Calculated properties

At the rev-vdW-DF2 level, ReO3-type scandium fluoride shows an orientation-averaged shear modulus G of 42.0 GPa, a polycrystalline Young's modulus E of 110 GPa, a ν_iso of 0.303, an elastic constant C11 of 243 GPa, an elastic constant C12 of 17.8 GPa and an elastic constant C13 of 17.8 GPa.
As measured, Tb (P63/mmc) has a = 3.6, c = 5.69 Å (hexagonal). According to PBE, alpha-terbium has a unit-cell parameter a of 3.633 angstrom and a unit-cell parameter c of 5.677 angstrom.
In the lab, KF (Fm-3m) shows a band gap of 10.7 eV (rocksalt). According to CAM-B3LYP, KF [Fm-3m] (on the r2SCAN structure) has a computed Eg (direct) of 11.39 eV.
At the r2SCAN0 level, tetragonal spinel zinc manganite (remark: in its own antiferromagnetic order) shows a magnetization M of 0.00 Bohr magnetons per atom.
When SbTeI (phase not stated) is measured, the optical gap is 1.28 eV (in the basal plane, E perpendicular to c). At the G0W0@HSE06 level, SbTeI [C2/m] (on the r2SCAN+rVV10 structure) shows a computed bandgap energy of 1.48 eV.
In experiments on KNiF3 (Pm-3m), the band gap is 6.2 eV (cubic perovskite, approximate value). At the HSE06+D3 level, cubic perovskite potassium nickel trifluoride shows a computed Eg (direct) of 6.23 eV.
At the rVV10 level, Co₂Al₅ [P6₃/mmc] shows a magnetization M of 0.00 Bohr magnetons per atom.
When MoBr3 (phase not stated) is measured, the formation enthalpy is -283.7 kJ/mol (298.15 K, equilibrium measurements). At the PBEsol level, molybdenum tribromide [Pmmn] shows a formation energy of -0.55 eV per atom.
At the OFR2 level, η-TiNi3 [P63/mmc] shows an orientation-averaged shear modulus G of 109 GPa, a polycrystalline Young's modulus E of 281 GPa, a ν_iso of 0.284, an elastic constant C11 of 376 GPa, an elastic constant C12 of 151 GPa and an elastic constant C13 of 124 GPa.
In experiments on NiSi (Pnma), the formation enthalpy is -86.3 kJ/mol. At the rVV10 level, B31 nickel monosilicide shows a formation energy of -0.39 eV per atom.
According to r2SCAN+rVV10, Nb3Br8 [R-3m] has a formation energy of -1.12 eV per atom.
In the lab, CaZnOS (P63mc) shows a = 3.757 Å (hexagonal). According to rev-vdW-DF2, calcium zinc oxysulfide [P6₃mc] has a unit-cell parameter a of 3.748 angstrom and a unit-cell parameter c of 11.357 angstrom.